Within r2SCAN meta-GGA, Ac2NiN(010) [Cmcm] (spin-restricted) is found to have a surface energy of 0.52 J/m². Within r2SCAN meta-GGA, GaAlB2O6 [C2/c] is found to have a net moment of 0.00 μB per atom. VO2 [Pbca] was studied in r2SCAN meta-GGA, where its volume equals 10.2 Å³ per atom. Measurements on VO2 (P21/c) find a volume of 9.79 Å³/atom (diffraction). Within r2SCAN+rVV10, the (221) surface of A15 Nb3Ge [Pm-3n] is found to have a work function of 3.89 eV. RbSc4As3Te2 [R-3m] was studied in r2SCAN meta-GGA, where its energy of formation equals -1.50 eV per atom. Ta2B [P-3m1] was studied in r2SCAN meta-GGA, where its density equals 14.22 g/cm³, its energy above competing phases equals 189 meV/atom, its cohesive energy equals 7.80 eV/atom and its states at Fermi level equals 0.73 per eV per atom. Measurements on Ta2B (C16, tetragonal, I4/mcm) find a density of 15.18 g/cm³ (calculated from the unit cell). Within HSE06 hybrid DFT, Ra2InSb2F [P-4m2] is found to have a theoretical least direct gap of 0.55 eV and a theoretical band gap with spin-orbit coupling of 0.16 eV. Within r2SCAN+rVV10, BiSb3S6 [Pmc21] is found to have an energy of formation of -0.35 eV per atom.